Computed values

Crystal  Space group  Method  Remark  Result  measured
Li8SnO6  R-3  r²SCAN  -  theoretical density 3.45 g/cc; energy above the lowest-energy combination of other phases -18 meV/atom; cohesive energy (E_coh) 4.23 eV/atom  -
PbFCl-type LaSF  -  r²SCAN  -  theoretical density 5.51 g/cc; energy above the lowest-energy combination of other phases -43 meV/atom; cohesive energy (E_coh) 6.05 eV/atom  density = 5.581 g/cm³ (tetragonal PbFCl type, X-ray density)
ZrRhBe2  Fm-3m  r²SCAN  -  average volume per atom 12.8 Å³ per atom  -
CuFeS2  P-4m2  r2SCAN+rVV10  -  largest atom-resolved magnetic moment 3.35 Bohr magnetons; saturation magnetic polarisation Js 0.00 T; energy advantage of parallel spin alignment over the best alternative arrangement -421 meV per magnetic atom  CuFeS2 (I-42d): ordered moment = 3.85 μB (for Fe)
RuBi4I2  I4/m  r2SCAN+rVV10  -  DOS effective mass of electrons mde 2.28 m_0; m*e along the lightest axis 0.65 m_0; heaviest principal electron mass 0.77 m_0; energy separation to the next conduction band at the CBM 0.09 eV; valence-band DOS effective mass 7.51 m_0; hole effective mass in the lightest direction 1.17 m_0  -
TbCuS2  P2_1/c  HSE  4f levels left out  calculated electronic band gap 2.19 eV  -
Bi2WO6  Pca21  r²SCAN  -  average volume per atom 13.9 Å³ per atom  volume = 13.53 Å³/atom (296 K, diffraction)
Hf3Pb  I4/mmm  r²SCAN  -  electrical resistivity due to phonon scattering at room temperature in the direction of highest conductivity, calculated with r²SCAN 35.46 μΩ-cm  -
NaRh2As2  I4/mmm  phonons alone in PBEsol, at 300 K  -  electron mean free path λ (300 K) 5.3 nm  -
Cs2BaHg2F4  C2/m  r2SCAN+rVV10  -  average volume per atom 27.0 Å³ per atom  -
CaH2  Fm-3m  r²SCAN  -  average volume per atom 13.2 Å³ per atom  CaH2 (Pnma): volume = 12.23 Å³/atom (293 K, diffraction)
Li2MnZr2Cl12  P312  a learned potential, Reuss's bound at 300 K, on a structure that the potential relaxed and DFT didn't  -  bulk modulus in the Reuss approximation at room temperature computed with a machine-learned force field 29.8 GPa  -